{"compound": "monoclinic Sr2ZnWO6 (strontium zinc tungstate)", "space_group": "P21/c", "system": "-0.75% (001) biaxial strain", "method": "GGA-PBE", "energy difference ΔE with respect to the unstrained lattice [meV atom⁻¹]": 0.844, "average of the two in-plane principal stresses (tension taken as positive) [GPa]": -1.282}
{"compound": "cubic RbAu (rubidium auride)", "space_group": "Pm-3m", "method": "r2SCAN meta-GGA", "atomic volume [A^3/atom]": 34.4, "experimental value": "volume 34.41 Å³/atom (293 K, diffraction)"}
{"compound": "trigonal ordered Cd0.5Hg0.5Se", "space_group": "P3m1", "system": "+0.75% uniaxial strain parallel to [1-100]", "method": "RPBE", "calculated E_g [eV]": 0.00}
{"compound": "tetragonal NbO2 (niobium dioxide)", "space_group": "I41/a", "system": "-0.8% uniaxial strain parallel to [001]", "method": "GGA-PBE", "calculated E_g [eV]": 0.20, "experimental value": "NbO2 (distorted rutile (low-temperature tetragonal), I41/a): band gap 0.57 eV (film, 20 nm, FTIR reflectance and transmittance)"}
{"compound": "SrMgO2", "space_group": "P4/mmm", "method": "AM05", "atomic volume [A^3/atom]": 14.0}
{"compound": "cubic ordered Ba0.5Sr0.5TiO3", "space_group": "Fm-3m", "system": "-1% uniaxial strain parallel to [110]", "method": "PET-OMAD-S (machine-learned potential)", "energy difference ΔE with respect to the unstrained lattice [meV atom⁻¹]": 1.064, "σ_uniaxial (tensile > 0) [GPa]": -2.826}
{"compound": "Ge2ZrTiO6", "space_group": "P4mm", "method": "GGA-PBE", "hole effective mass m_h* harmonically averaged over directions [mₑ]": 0.719, "relative energy vs. the Pmm2 polymorph [meV atom⁻¹]": -7.16}
{"compound": "tetragonal ordered Hf0.5Ti0.5GeO4", "space_group": "I-4m2", "method": "DFT-LDA", "atomic volume [A^3/atom]": 10.9}
{"compound": "trigonal Cu2GaO4Sc", "space_group": "P-3m1", "method": "GGA-PBEsol", "elastic stiffness constant C33 [GPa]": 440.7, "elastic stiffness constant C44 [GPa]": 22.95, "hole effective mass m_h* harmonically averaged over directions [mₑ]": 1.300}
{"compound": "tetragonal FeNi9Pt2", "space_group": "P4/mmm", "method": "r2SCAN meta-GGA", "net magnetic moment μ [μ_B/atom]": 0.88}
{"compound": "monoclinic GeHg4S6", "space_group": "Cc", "method": "HSE06@PBE", "calculated E_g [eV]": 1.11}
{"compound": "4H-Ge", "space_group": "P63/mmc", "system": "+2.25% biaxial strain in the (10-10) plane, other dimensions held", "method": "MACE-MPA-0 (machine-learned potential)", "lowest zone-centre optic mode frequency (negative when imaginary) [cm^-1]": 55.48}
{"compound": "cubic STO", "system": "at 8 GPa", "method": "GGA-PBE", "average ε_∞": 6.251, "direction-averaged n(0)": 2.500, "n_e − n_o": 0.000, "experimental value": "SrTiO3 (Pm-3m) at ambient pressure: electronic permittivity 6.2 (from n squared), refractive index 2.3853 (at 640 nm); SrTiO3 (phase not stated) at ambient pressure: size of the birefringence 0.001 (single crystal, 99% 18O-substituted, ferroelectric, approximate low-temperature maximum, zero field, rotating analyzer)"}
{"compound": "hexagonal LaTe (lanthanum monotelluride)", "space_group": "P63mc", "method": "r2SCAN meta-GGA", "atomic volume [A^3/atom]": 44.7, "experimental value": "LaTe (Fm-3m): volume 32.91 Å³/atom (diffraction)"}
{"compound": "orthorhombic ordered PtGe0.25Si0.75", "space_group": "Pmc21", "method": "r2SCAN meta-GGA", "formation enthalpy [eV/atom]": -0.63}
{"compound": "Ga8SeS7", "space_group": "P3m1", "method": "PBE+D3(BJ)", "hole effective mass m_h* harmonically averaged over directions [mₑ]": 0.387}